DFT results

Formula & Symmetry & Theory & Result & experimental value \\
\hline
Co$_3$MnO$_8$ & P6$_3$mc, #186 & r²SCAN+U & computed minimum direct band gap 1.42 eV & - \\
suolunite (Ca2Si2O5(OH)2·H2O) & Fdd2 & HSE06 & computed minimum direct band gap 7.17 eV & - \\
CdSbP & I2$_1$2$_1$2$_1$, #24 & HSE06 & computed minimum direct band gap 1.46 eV & - \\
CaIF & P4/nmm, #129 & HSE06 & computed minimum direct band gap 5.50 eV & - \\
rubidium hexafluoroscandate & Fm$\bar{3}$m, #225 & HSE06 & computed minimum direct band gap 8.30 eV; computed SOC-corrected band gap 8.28 eV & - \\
Ba$_3$InAs$_3$ & Pnma, #62 & HSE06 & computed minimum direct band gap 1.05 eV; computed SOC-corrected band gap 0.96 eV & - \\
ZnPdTeO6 & P-31c & HSE06 & computed minimum direct band gap 3.30 eV & - \\
silver orthothiophosphate & I$\bar{4}$2m, #121 & HSE06 & computed minimum direct band gap 2.46 eV & Ag3PS4 (Pmn21): band gap 2.43 eV (powder, diffuse reflectance) \\
CuZn$_2$InSe$_4$ & I$\bar{4}$2m, #121 & HSE06 & computed minimum direct band gap 1.44 eV & - \\
Ba$_3$Ta$_4$O$_{12}$ & P$\bar{6}$m2, #187 & HSE06 & computed minimum direct band gap 1.87 eV; computed SOC-corrected band gap 1.18 eV & - \\
YSb3Se6 & P21/m & r²SCAN+rVV10 & computed minimum direct band gap 1.00 eV & - \\
Bi$_2$NiO$_6$ & P4$_2$/mnm, #136 & r²SCANh & computed minimum direct band gap 0.47 eV; ρ 8.53 g/cm³; energy relative to competing phases 42 meV per atom & - \\
LaCrTeO6 & P-31c & HSE06 & computed minimum direct band gap 4.73 eV; ρ 5.74 g/cm³; energy relative to competing phases -41 meV per atom & - \\
Sr$_2$CaAsN & Imma, #74 & HSE06 & computed minimum direct band gap 1.11 eV & - \\
CuBC4N4 & P-43m & HSE06 & computed minimum direct band gap 4.98 eV & - \\
trigonal elemental selenium & P3$_1$21, #152 & HSE06 & computed minimum direct band gap 1.76 eV & smallest direct gap 1.95 eV (at an unstated temperature) \\
KYO2 & R-3m & HSE06 & computed minimum direct band gap 5.81 eV & - \\
ZnNi2O4 & I41/a & r²SCAN+U & computed minimum direct band gap 0.60 eV & - \\
BeAl$_2$SiN$_4$ & Pc, #7 & HSE06 & computed minimum direct band gap 6.54 eV & - \\
Ag$_3$Cu$_3$P$_2$S$_8$ & P1, #1 & HSE06 & computed minimum direct band gap 2.50 eV & Ag1.5Cu1.5PS4 (alloy, Pmn21): band gap 2.37 eV (diffuse reflectance) \\
Na3BiZn2O6 & C2/m & HSE06 & computed minimum direct band gap 2.91 eV & - \\
Sr$_5$(BO$_3$)$_3$I & C222$_1$, #20 & PBE0 & computed minimum direct band gap 6.46 eV; ρ 4.412 g/cm³; energy relative to competing phases 37 meV per atom & - \\
Sr$_3$P$_6$O$_6$N$_8$ & P$\bar{3}$, #147 & HSE06 & computed minimum direct band gap 6.02 eV & - \\
CuP$_4$Se$_4$I & Cmce, #64 & HSE06 & computed minimum direct band gap 2.52 eV & - \\